Task: estimate the HSE06@PBE result for InGa3Al2As6 (Cm).
Answer: theoretical direct gap E_g,dir 1.244 eV

Task: estimate the PBEsol result for the Os-Ga compound Os3Ga (No. 225).
Answer: cell volume per atom 14.1 Å³ per atom

Q: What does PBEsol give for Sn3N4 (tin(IV) nitride) (No. 220)?
A: The mass density is 6.687 g cm⁻³, the mean distance to the closest neighbouring atom is 2.058 Å, the unit cell dimension a is 7.425 Å and the mean distance d_avg of the 4 nearest atoms from the Sn site is 2.058 Å.
In experiments on Sn3N4 (γ, spinel, Fd-3m), the density is 7.42 g/cm³.

Q: What does PBE0@PBE give for the indium gallium aluminum phosphide InGaAlP3 (No. 8) (-1.6% biaxial strain in the (100) plane)?
A: The theoretical energy band gap is 2.59 eV.

Q: What does rev-vdW-DF2 give for GeZrO3 (I4/m) (at 0.5 GPa)?
A: The unit cell dimension a is 12.66 Å, the c lattice constant is 3.890 Å, the mass density is 4.513 g cm⁻³, the mean distance to the closest neighbouring atom is 1.930 Å, the shortest Zr–X distance (X in the first shell) is 1.942 Å and the largest Zr–ligand distance in the first coordination shell is 2.055 Å.

Q: What does PBEsol give for the Nb-Ir compound NbIr (No. 51)?
A: The density of states N(E) averaged over approximately E_F ± 0.2 eV is 0.964 states/eV per atom and the average electron speed at the Fermi level is 4.240 10⁵ m/s.

Q: What does MACE-MPA-0 (machine-learned potential) give for C4PbSnTa4 (No. 156)?
A: The C44 is 18.32 GPa, the isotropic Poisson ratio (VRH) is 0.410, the polycrystalline longitudinal sound velocity is 3.716 km s⁻¹, the transverse acoustic velocity v_T in polycrystalline form is 1.452 km s⁻¹ and the Debye characteristic temperature from elastic data is 191.7 K.

Task: estimate the r²SCAN result for the Ru-Cu-Al compound RuCu2Al6 (No. 139) (at 3 GPa).
Answer: cell volume per atom 15.7 Å³ per atom

Q: What does WC give for awaruite (FeNi3)?
A: The cell volume per atom is 10.7 Å³ per atom.
As measured, it has a volume of 11.14 Å³/atom (diffraction).

Task: estimate the LDA result for a sheet of zirconium tin sulfide ZrSnS4 (remark: doubtful: the gap is so narrow that the bands may be crossed or inverted).
Answer: theoretical energy band gap 0.09 eV

Q: What does optB86b-vdW give for the copper tin sulfide CuSnS2 (No. 99)?
A: The density of states N(E) averaged over approximately E_F ± 0.2 eV is 0.363 states/eV per atom and the average electron speed at the Fermi level is 5.834 10⁵ m/s.

Q: What does LAK give for Mg5Pb (R32)?
A: The density of states N(E) averaged over approximately E_F ± 0.2 eV is 0.391 states/eV per atom.

Task: estimate the PET-MAD-S 1.6 (machine-learned potential) result for Ge2IrPt3Si2 (No. 6).
Answer: cell volume per atom 15.7 Å³ per atom

Task: estimate the PBEsol result for the indium gallium aluminum arsenide InGa3Al3As7 (No. 8) (on the lattice of InGa3Al3P7).
Answer: mean distance to the closest neighbouring atom 2.373 Å and mean distance d_avg of the 4 nearest atoms from the As site 2.389 Å

Task: estimate the PBEsol result for La2Na2O10Si3 (No. 139) (-2.4% biaxial strain in the (001) plane, other dimensions held).
Answer: conduction-band effective mass 1.21 m₀

Q: What does PBEsol give for K2AuScCl6 (Fm-3m)?
A: The E_form is -1.62 eV/atom.